Simulation summary

When TiNb2N3 (P4/mmm) (+3.38% shear strain between [110] and [001]) is calculated with GGA-PBEsol, the density of electronic states g(E) within roughly 0.4 eV on either side of the Fermi level is 0.465 states/eV per atom, the E_strain is 3.610 meV/atom and the shear stress component is 3.548 GPa.
We ran B3LYP on orthorhombic TaScBa2O6 (No. 25) (under biaxial strain of -3% in the (010) plane) and found that its calculated band gap E_g is 2.70 eV. Experiment gives unstrained TaScBa2O6 (Fm-3m) a band gap of 4.66 eV (powder, diffuse reflectance).
We ran PBE+D3(BJ) on rhombohedral BiSbSe2Te (No. 160) and found that its bulk modulus K is 40 GPa. As measured, BiSbSe2Te (alloy, R-3m) has a bulk modulus of 46.5 GPa (high-pressure X-ray diffraction).
When orthorhombic PdNiMn2 (No. 47) (lattice parameters set to Mn2PtPd values) is calculated with GGA-PBE, the calculated band gap E_g is 0.00 eV.
We ran GGA-PBEsol on monoclinic AlGa3As2P2 (No. 8) and found that its harmonic mean of the directional hole effective masses is 0.174 m_0.
When rhombohedral NiCoMo2Si2 (No. 166) is calculated with GGA-PBEsol (remark: doubtful), the unit-cell parameter a is 3.667 angstrom and the lattice parameter c is 22.00 angstrom.
We ran WC on hexagonal CrSe (No. 194) and found that its volume is 17.5 A^3/atom. As measured, it has a volume of 17.97 Å³/atom (diffraction).
When CdMn2Te3 (P3m1) is calculated with r²SCAN, the density of electronic states g(E) within roughly 0.4 eV on either side of the Fermi level is 0.112 states/eV per atom and the largest single-site spin moment (m_max) is 4.313 Bohr magnetons.
When cubic HfSiO4 (No. 216) is calculated with GGA-PBE (remark: without LO-TO splitting), the maximum zone-center phonon frequency (no LO-TO splitting) is 1055 1/cm. Experimentally, HfSiO4 (I41/amd) has a highest zone-centre phonon of 1018 cm⁻¹ (Raman spectroscopy).
When Si3CO8 (C2) (+1.5% biaxial strain in the (001) plane) is calculated with GGA-PBEsol, the harmonic mean of the directional hole effective masses is 2.208 m_0, the E_strain is 1.616 meV/atom and the ⟨σ_∥⟩ (tension positive) is 1.445 GPa.
We ran r2SCANh on ZrTi3O8 (C2/m) (at 12 GPa) and found that its calculated min. direct gap is 3.635 eV.
We ran GGA-PBEsol on rhombohedral Mn3SO6 (No. 146) and found that its calculated band gap E_g is 0.55 eV.
We ran GGA-PBE on monoclinic AlNbO4 (C2/m) (+0.5% uniaxial strain along [001]) and found that its electron band mass is 1.26 m_0.
When trigonal Al3As2Sb (No. 156) (uniaxial [0001] strain of +0.75%) is calculated with PET-MAD-S 1.6 (machine-learned potential), the volume is 25.1 A^3/atom.
When hexagonal Hf2SrPbO6 (No. 187) (lattice parameters set to PbSrPt2O6 values) is calculated with LAK, the electron band mass is 1.28 m_0.
When orthorhombic Zn3CaO4 (No. 38) (under biaxial strain of +2% in the (010) plane) is calculated with HSE06@PBE, the calculated min. direct gap is 2.710 eV.
We ran r²SCAN on Fe4CoNi (Pm) and found that its total magnetic moment per atom is 2.22 Bohr magnetons per atom.
When Ru4Ir (P-3m1) (-0.5% uniaxial strain along [0001]) is calculated with GGA-PBE, the volume is 13.9 A^3/atom.
When trirutile Ta2ZnO6 is calculated with GGA-PBEsol (remark: doubtful: it includes the strain energy of another functional's geometry), the enthalpy of formation is -2.67 eV per atom.
We ran GGA-PBEsol on GaGe (F-43m) and found that its density of electronic states g(E) within roughly 0.2 eV on either side of the Fermi level is 0.573 states/eV per atom, its mean carrier speed at the Fermi energy is 7.694 10⁵ m/s, its elastic modulus C11 is 54.67 GPa, its elastic modulus C12 is 57.82 GPa and its elastic modulus C44 is 0.70 GPa.
We ran LDA on VBiAl2O6 (R3) and found that its density of electronic states g(E) within roughly 0.2 eV on either side of the Fermi level is 0.506 states/eV per atom, its spin polarization around the Fermi energy is 100 % and its largest single-site spin moment (m_max) is 2.053 Bohr magnetons.
When AlPO4 (I-4) (+2.4% uniaxial strain along [110], other dimensions held) is calculated with GGA-PBEsol (remark: without LO-TO splitting), the maximum zone-center phonon frequency (no LO-TO splitting) is 1102 1/cm.
When monoclinic Ti2CoRuSi8 (No. 10) is calculated with GGA-PBEsol (remark: doubtful: it includes the strain energy of another functional's geometry), the enthalpy of formation is -0.41 eV per atom.
When tetragonal Au5Ag3 (No. 139) is calculated with SevenNet-l3i5 (machine-learned potential) (remark: without LO-TO splitting), the maximum zone-center phonon frequency (no LO-TO splitting) is 146 1/cm.